DFT results

formula; space group; case; theory; remark; result; measured
scheelite lutetium niobate; I4₁/a, no. 88; -; HSE06; -; calculated minimum vertical band gap 5.584 eV; -
Sc₂SbSe; R-3m, no. 166; -; LDA; doubtful: it includes the strain energy of another functional's geometry; formation energy per atom -1.39 eV per atom; -
BaCu₂O₂; I4₁/amd, no. 141; -1% strain applied along the [100] axis; optB88-vdW; -; electron band mass 0.32 m_0; -
CoPt₂Ni₅; I4/mmm, no. 139; +0.75% strain applied along the [001] axis; PBEsol; -; "unit-cell edge length a 3.685 Å; c 13.81 Å; theoretical density 13.15 g cm⁻³; average nearest-neighbor distance 2.478 Å; shortest center-to-vertex distance in the Pt coordination polyhedron 2.605 Å; first-shell Pt bond distance (max.) 2.632 Å"; -
Ba₂HfBiO₆; P-1, no. 2; -; MACE-MPA-0 (machine-learned potential); doubtful; incompressibility 128 GPa; -
MgHfPtZn; P4₂/mmc, no. 131; -; HSE06; doubtful: it includes the strain energy of another functional's geometry; total energy with respect to the F-43m-ordered phase 37.09 meV atom⁻¹; -
hcp cadmium; -; -; rSCAN; -; calculated bandgap 0.00 eV; band gap = 0 eV (a metal, no gap)
POCl₃; Pmn2₁, no. 31; -; r2SCAN+D3(BJ); -; "strong-absorption onset (α = 10 μm⁻¹) 6.291 eV; R at 589 nm 6.260 %; n at 589 nm 1.667; absorption index k at 589 nm 0.000; n at 193 nm 2.143; absorption index k at 193 nm 0.209"; -
B-type scandium oxide; -; -; HSE06; -; calculated minimum vertical band gap 5.524 eV; Sc2O3 (Ia-3): band gap = 6.3 eV
Na₂UO₃; C2/m, no. 12; -; PBEsol; -; average of the 6 shortest interatomic distances from the O site 2.421 Å; -
MgZnSn2Sb4; I-4; -; SG4; -; volume 32.5 A^3/atom; -
IrAgNi2Al4; R-3m; -; rSCAN; -; calculated bandgap 0.00 eV; -
aluminum arsenate; C222₁, no. 20; -3% isotropic strain within the (001) plane; GLLB-SC; -; electron band mass 0.63 m_0; -
TlRbK₂Cl₄; P2/m, no. 10; -; HSE06+BSE; -; median optical excitation energy 7.029 eV; -
silicon tetrachloride; C2/c, no. 15; -; LDA; doubtful; mh* (harmonic average over directions) 6.342 m_0; -
Cs₂PbHgCl₆; Fm-3m, no. 225; -1.2% strain applied along the [111] axis; HSE06; doubtful; electron band mass 0.29 m_0; -